Simulation summary

monoclinic Zr2TaMoC4 (space group C2/m, #12), -1.5% (100) biaxial strain; PBE; volume per atom: 12 Å3/atom
rhombohedral ordered SnS1.75Se0.25 (space group R3m, #160), -2% [0001] uniaxial strain; PBE; volume per atom: 25 Å3/atom
orthorhombic ordered InTe0.5S0.5 (space group Ima2, #46), pressurized to 3 GPa; r²SCAN; volume per atom: 27 Å3/atom
InGa4ScN6 (space group P3m1); MACE-MPA-0 (machine-learned potential); volume per atom: 13 Å3/atom
monoclinic SnGeSi6O16 (space group C2, #5), +2% (010) biaxial strain; PBEsol; volume per atom: 16 Å3/atom
tetragonal ordered Hf0.5Zr0.5Se2 (space group I-4m2, #119), +1.5% [001] uniaxial strain; PBE; volume per atom: 27 Å3/atom
monoclinic InGaO3 (space group Cm, #8), +3.6% (001) biaxial strain; PBEsol; volume per atom: 13 Å3/atom; vs lab value: unstrained InGaO3 (P63/mmc): volume = 11.42 Å³/atom (diffraction)
tetragonal MoSiC2 (space group P-4m2, #115); LDA; volume per atom: 12 Å3/atom
LaAgOS (space group P3m1), at 0.5 GPa; LAK (remark: doubtful: this method may have relaxed the cell to another structure than the given one); volume per atom: 23 Å3/atom; vs lab value: LaAgOS (P4/nmm) at ambient pressure: volume = 18.74 Å³/atom (diffraction)
trigonal Ca3SiS (space group P3m1, #156); r²SCAN; volume per atom: 28 Å3/atom
L12 Pt3Pb (space group Pm-3m); PBEsol; volume per atom: 17 Å3/atom; vs lab value: volume = 16.71 Å³/atom (diffraction)
trigonal ordered Ta0.5Nb0.5P (space group P3m1, #156); PET-OMAD-S (machine-learned potential); volume per atom: 16 Å3/atom
rhombohedral TiCrC (space group R3m, #160); MACE-MPA-0 (machine-learned potential); volume per atom: 11 Å3/atom
chalcopyrite CuGaSe2, +1% [110] uniaxial strain; CHGNet 0.3.0 (machine-learned potential); volume per atom: 23 Å3/atom; vs lab value: unstrained CuGaSe2 (I-42d): volume = 21.76 Å³/atom (293 K, diffraction)
rhombohedral ordered In0.4Ga0.6N (space group R3m, #160), +1% (0001) biaxial strain; SevenNet-l3i5+D3(BJ) (machine-learned potential); volume per atom: 13 Å3/atom
tetragonal Sc3InAlN5 (space group I4mm, #107), +2% (110) biaxial strain; PET-MAD-S 1.6+D3(BJ) (machine-learned potential); volume per atom: 11 Å3/atom